DFT results

r2SCAN meta-GGA run on Al₄As₃In₂Sb₃ (space group P3m1, trigonal) finished: volume = 28 Å³/atom
PBEsol+SOC run on I₆KMnSnTl (space group R3, rhombohedral) finished: mean electron mass = 0.68 m_e
MACE-MPA-0 (machine-learned potential) run on BaSc2Al2O7 (space group P63/m), at 4.5 GPa finished: shear modulus (Hill average) = 63.96 GPa, Young's modulus (Hill average) = 167.0 GPa, elastic constant C11 = 233.7 GPa, elastic constant C12 = 115.0 GPa, elastic constant C13 = 85.39 GPa, elastic constant C33 = 250.7 GPa
HSE06+D3 run on Br₆CaSr₂ (space group C2/m, monoclinic) finished: density = 3.701 g/cm³, mean distance to the nearest neighbour = 2.971 Å, lattice constant a = 17.50 Å, lattice constant b = 4.538 Å, lattice constant c = 7.853 Å, β of the conventional cell = 91.51 °
PET-OMat-S (machine-learned potential) run on Co₂MoTi₃ (space group P3̄m1, trigonal) finished: volume = 14 Å³/atom
HSE06+D3 run on H₃Se₂ (space group P1, triclinic), pressure: 2 GPa finished: volume = 15 Å³/atom
DFT (PBEsol) run on As₃MnNi₄Y₂ (space group P4̄m2, tetragonal) finished: elastic constant C13 = 113.4 GPa, elastic constant C33 = 183.0 GPa, elastic constant C44 = 66.59 GPa, largest spin moment on one atom = 3.133 μB, Poisson's ratio (Hill average) = 0.319, longitudinal speed of sound in a polycrystal = 5.302 km/s
rev-vdW-DF2 run on Hf2ZrSnS8 (space group P1) finished: energy of formation = -1.4 eV/atom
optB88-vdW run on HfRh4Ag2Si (space group P4/mmm) finished: density of states within about 0.2 eV of the Fermi level = 0.572 states/eV per atom
DFT (PBEsol) run on AlGaMn₂N (space group P4/mmm, tetragonal) (remark: doubtful) finished: density of states within about 0.2 eV of the Fermi level = 0.706 states/eV per atom
HSEsol run on ilmenite-type ZnTiO3 (space group R-3), +2% biaxial strain in the (0001) plane finished: calculated smallest direct gap = 4.742 eV; vs experiment: unstrained ZnTiO3 (R-3): band gap = 3.1 eV
optB88-vdW run on BaCa₅O₆ (space group C2/m, monoclinic) (remark: doubtful: it includes the strain energy of another functional's geometry) finished: energy of formation = -3.3 eV/atom
r2SCAN meta-GGA run on Cu₃Nb₅ (space group P4/mmm, tetragonal) finished: density = 8.690 g/cm³, mean distance to the nearest neighbour = 2.742 Å, lattice constant a = 2.742 Å, lattice constant c = 16.66 Å, mean distance from the Nb site to its first shell of neighbours = 2.916 Å
r2SCAN meta-GGA run on Mg2AsBiO6 (space group R3) finished: elastic Debye temperature = 494.7 K
DFT (PBEsol) run on FeLa₂LiO₆ (space group R3̄, rhombohedral), (112̄0) plane strained biaxially by -1% (remark: not the ground state; doubtful) finished: mean electron mass = 1.11 m_e
HSE06@PBE run on BaHf₂O₆Sr (space group P4/mmm, tetragonal) finished: calculated smallest direct gap = 5.707 eV
rev-vdW-DF2 run on C₃Te₈ (space group P1̄, triclinic) finished: volume = 29 Å³/atom
HISS run on C₂₀H₁₆ (space group P1̄, triclinic) finished: mean electron mass = 4.28 m_e
optPBE-vdW run on U4Te3O4 (space group I4/mmm), +3% uniaxial strain along [001] finished: net moment = 0.9 μB/atom
DFT-LDA run on CdSe₂Zn (space group Pna2₁, orthorhombic) (remark: doubtful: it includes the strain energy of another functional's geometry) finished: energy of formation = -0.5 eV/atom
r2SCAN+D3(BJ) run on MoNb₂Se₆ (space group C2/m, monoclinic) finished: energy of formation = -0.8 eV/atom
PET-OMat-S (machine-learned potential) run on Ca2LaPt2PdPb3 (space group Amm2) finished: volume = 24 Å³/atom
HSE06 hybrid DFT run on Hg₄STe₃ (space group P4̄3m, cubic), (001) plane strained biaxially by +0.75% finished: calculated band gap = 0.0 eV
GFN1-xTB (tight binding) run on Nb2Se3 (space group P21/m), +3% shear strain between [001] and [010] finished: calculated band gap = 0.0 eV; vs experiment: unstrained Nb2Se3 (P21/m): band gap = 0 eV (a metal, no gap)
r2SCAN meta-GGA run on C₂N₂TaZr₃ (space group R3̄m, rhombohedral), (0001) plane strained biaxially by -1% finished: strain normal to the (0001) plane = 0.685 %
SevenNet-l3i5 (machine-learned potential) run on Br₃InK (space group R3̄, rhombohedral) (remark: without LO-TO splitting) finished: top optical phonon = 146 cm-1
r2SCAN meta-GGA run on As₂In₄NSb (space group R3m, rhombohedral), [0001] axis strained uniaxially by -1% finished: lattice constant a = 4.204 Å, lattice constant c = 41.49 Å, density = 5.841 g/cm³, mean distance to the nearest neighbour = 2.484 Å, shortest distance from Sb to its first shell of neighbours = 2.740 Å, longest distance from Sb to its first shell of neighbours = 2.820 Å
r2SCAN+rVV10 run on S₃Sn₂Te₃Zr (space group P3m1, trigonal) finished: volume = 27 Å³/atom
DFT (PBEsol) run on HfN₈Si₅ (space group I4̄, tetragonal) finished: density = 4.882 g/cm³, mean distance to the nearest neighbour = 1.758 Å, lattice constant a = 6.673 Å, lattice constant c = 6.585 Å, mean distance from the Hf site to its 4 nearest neighbours = 1.982 Å
DFT (PBEsol) run on PbHg2ZnSe4 (space group R3m) finished: volume = 29 Å³/atom
DFT-LDA run on trigonal potassium germanium fluoride, (0001) plane strained biaxially by +1.2% finished: calculated smallest direct gap = 5.818 eV
HSE06 hybrid DFT run on zinc-blende indium monoantimonide (space group F4̄3m, cubic) finished: energy of formation = -0.2 eV/atom; vs experiment: formation enthalpy = -30.5 kJ/mol, or -0.158 eV/atom